Computed values

compound & space group & case & theory & remark & result & measured \\
\hline
HfV$_{2}$C$_{3}$ & C2/m & - & SevenNet-l3i5 (machine-learned potential) & - & bulk modulus 270 GPa & - \\
ordered Hg$_{0.25}$Cd$_{0.75}$S$_{0.75}$Se$_{0.25}$ & P3m1 & - & PBE & - & shear modulus (VRH average) 15.90 GPa; Young's modulus (Voigt–Reuss–Hill average) 43.15 GPa; second-order elastic constant C$_{11}$ 72.85 GPa; second-order elastic constant C$_{12}$ 42.78 GPa; second-order elastic constant C$_{13}$ 35.01 GPa; second-order elastic constant C$_{33}$ 82.40 GPa & - \\
TiPtS$_{4}$ & P2/m & - & PBE+D3(BJ) & without LO-TO splitting & highest phonon wavenumber at q = 0 (without LO–TO splitting) 340 1/cm & - \\
ZrTe$_{2}$ & - & two-dimensional structure, ε$_{xx}$ = +1%, other strain components zero, x ∥ shortest lattice vector & PBE & - & average nearest-neighbor distance 2.910 angstrom; vertical height h between the lowest and highest atoms 3.585 angstrom; minimum first-shell distance around Te 2.910 angstrom; longest Te bond length in the first coordination shell 2.915 angstrom & - \\
fluorite-type GeO$_{2}$ & - & at a pressure of 6 GPa & rigid-ion Morse (force field) & - & mean atomic volume 8.8 Å³/atom & GeO2 (P42/mnm) at ambient pressure: volume 9.26 Å³/atom (diffraction) \\
Sb$_{2}$SeTe$_{2}$ & - & two-dimensional structure, both in-plane lattice constants changed by +1.6% & PBE & - & calculated E$_{g}$ 0.72 eV & - \\
SrSn$_{2}$Si$_{2}$ & P$\bar{3}$m1 & cell parameters taken from SrAl$_{2}$Si$_{2}$ & PBE & - & average nearest-neighbor distance 2.666 angstrom; avg. NN distance at the Sn site (4 neighbors) 2.649 angstrom & - \\
hcp Zn & P6$_{3}$/mmc & +1% uniaxial strain parallel to [0001] & PET-OMat-S (machine-learned potential) & doubtful: it relaxed to a cell whose proportions differ from the given one's by over 8% & lowest zone-centre optic mode frequency (negative when imaginary) 62.37 1/cm & - \\
ordered Hf$_{1.5}$Zr$_{0.5}$NbN$_{3}$ & P3m1 & -1.2% (0001) biaxial strain & optB88-vdW & - & N(E) within ~0.4 eV of E$_{F}$ 0.367 states/eV per atom & - \\
Zn4Sb2S & P4/mmm & - & PBEsol & - & mean atomic volume 22.1 Å³/atom & - \\
InP$_{3}$O$_{9}$ & Cc & -1.5% (001) biaxial strain & r2SCAN & - & E$_{strain}$ 2.819 meV/atom; average in-plane stress (tensile positive) -1.924 GPa & - \\
ordered HfSn$_{0.5}$Si$_{0.5}$O$_{4}$ & I$\bar{4}$m2 & +3% (001) biaxial strain, out-of-plane dimension fixed & PBE & - & E$_{strain}$ 26.05 meV/atom; average in-plane stress (tensile positive) 10.49 GPa & - \\
La$_{4}$PO$_{4}$Cl & C2/m & cell parameters taken from Y$_{4}$PO$_{4}$Cl & PBE & - & average nearest-neighbor distance 2.400 angstrom; avg. NN distance at the La site (4 neighbors) 2.321 angstrom & - \\
Rb2PNO6 & Pm & on the lattice of K2PNO6 & HSE06@PBE & - & calculated smallest direct gap 5.263 eV & - \\
In$_{6}$N$_{5}$P & Cm & - & GFN1-xTB (tight binding) & - & mean atomic volume 18.8 Å³/atom & - \\
PbSc$_{2}$ZrO$_{6}$ & R32 & - & HSE03 & - & calculated E$_{g}$ 3.27 eV & - \\